* Sn3Ge4Si3 (R3m), [1-100]–[0001] shear strain: +1.8%: DFT-PBEsol calculated band gap 0.00 eV
* trigonal tellurium: r2SCAN+D3(BJ)-ATM (remark: without LO-TO splitting) highest zone-center phonon frequency 140 cm⁻¹ [experiment: highest zone-centre phonon 144 cm⁻¹ (crystalline tellurium (helical chains), Raman spectroscopy)]
* ZnCd2Cl6 (P-3m1), +4.5% [11-20] uniaxial strain, lateral dimensions fixed: r2SCAN+D3(BJ) (remark: doubtful) hole mass (harmonic mean over directions) 1.863 m_e
* SnGeSb4Se8, sheet: DFT-PBEsol mean distance to the nearest neighbour 2.788 Å, height between the outermost atoms 10.20 Å, lattice constant a 4.008 Å, lattice constant b 6.968 Å, mean distance from the Se site to its first shell of neighbours 2.875 Å
* Ti6NiZn (Pm-3): DFT-PBE volume 15.6 Å³ per atom
* MnNb4Si (P4/mcc): DFT-PBE net magnetic moment 0.00 μB per atom
* D022 Pd3V, at the lattice parameters of TaPd3: DFT-PBEsol mean distance to the nearest neighbour 2.740 Å, mean distance from the V site to its 12 nearest neighbours 2.764 Å
* In2PSb (P-4m2): PET-OMAD-S (machine-learned potential) lowest optical phonon at the zone centre (negative if imaginary) 49.18 cm⁻¹
* Nb2WMoSe8 (Imm2), +3% biaxial strain in the (010) plane, other dimensions held: PBE+D3(BJ) energy relative to the unstrained cell 22.21 meV/atom, mean in-plane stress, positive in tension 5.641 GPa
* Ru2MoTiSi2 (Pmc21): DFT (LDA) density of states within about 0.4 eV of the Fermi level 0.740 states/eV per atom
* ZrHfCaSrO6 (F-43m): WC (remark: doubtful: it includes the strain energy of another functional's geometry) formation energy -3.52 eV per atom
* Hg5S4Se (R3m): Stillinger-Weber (force field) volume 25.7 Å³ per atom
* gamma-SnCu3: WC volume 14.0 Å³ per atom [experiment: SnCu3 (Cmcm): volume 14.29 Å³/atom (293 K, diffraction)]
* TiPt6Si2 (P-6), (0001) in-plane biaxial strain of -3%, no out-of-plane cell relaxation: rSCAN density of states within about 0.2 eV of the Fermi level 0.199 states/eV per atom, energy relative to the unstrained cell 47.05 meV/atom, mean in-plane stress, positive in tension -18.02 GPa
* Tl3SbS3 (R3m), [0001]–[1-100] shear strain: +2.25%: GW (G0W0 from PBEsol) calculated smallest direct gap 1.698 eV
* H4MnO2BrCl (Cm), uniaxial strain ε = +1.5% along [010]: LDA+U net magnetic moment 0.56 μB per atom
* ZnPb2SSe2 (Cm): GLLB-SC mean electron effective mass 0.35 electron masses
* Sn2TeSe (Pmc21): PET-OMAD-S (machine-learned potential) (remark: doubtful: it includes the strain energy of another functional's geometry) formation energy -0.31 eV per atom
* Bi3Sn2In3Au7 (P3m1): DFT-PBE formation energy -0.06 eV per atom
* CdZnGe (P-6m2), at 8 GPa: DFT-PBEsol volume 16.9 Å³ per atom
* Ga2La (P6/mmm), biaxially strained by -0.5% in the (0001) plane: DFT-PBEsol lattice constant a 4.275 Å, lattice constant c 4.383 Å, density 6.663 g/cm³, mean distance to the nearest neighbour 2.746 Å, shortest distance from La to its first shell of neighbours 3.301 Å, longest distance from La to its first shell of neighbours 3.301 Å [experiment: unstrained Ga2La (AlB2 type, P6/mmm): a = 4.32, c = 4.4 Å]
* NaLiV2Se4 (P2/m), +1.5% uniaxial strain along [001]: DFT-PBEsol net magnetic moment 0.50 μB per atom
* FeMgO2 (Pmmm), biaxially strained by -0.5% in the (001) plane: DFT-PBE (remark: doubtful) density of states within about 0.4 eV of the Fermi level 0.649 states/eV per atom
* LiNiP (Pnma): DFT-PBE formation energy -0.69 eV per atom
* Li5NCl2 (R-3m), at a pressure of 3 GPa: DFT-PBEsol calculated band gap 1.89 eV
* ZnCdS2 (P3m1), uniaxial strain ε = +0.75% along [1-100]: HSE06@PBE calculated smallest direct gap 2.252 eV
* AlPO4 (P21): r2SCAN+D3(BJ) calculated band gap 6.09 eV [experiment: AlPO4 (phase not stated): optical gap 8.1 eV]
* Hf2Zr2SnO10 (R-3m): DFT (LDA) calculated band gap 2.78 eV
* Ge2Ga2Te5 (P-3m1), biaxially strained by +3% in the (0001) plane: DFT (LDA) (remark: doubtful) density of states within about 0.2 eV of the Fermi level 0.413 states/eV per atom
* ZnHgSeTe (P3m1): WC bulk modulus 54 GPa
* rutile tin dioxide (P42/mnm), biaxially strained by -1% in the (001) plane: DFT-PBE volume 12.5 Å³ per atom [experiment: unstrained SnO2 (P42/mnm): volume 11.92 Å³/atom (diffraction)]
* WMoSe4 (P-6m2), on the lattice of WMoS4: HSE06@PBE calculated band gap 0.97 eV [experiment: Mo0.5W0.5Se2 (monolayer, P63/mmc): optical gap 1.57 eV (monolayer, 300 K, photoluminescence)]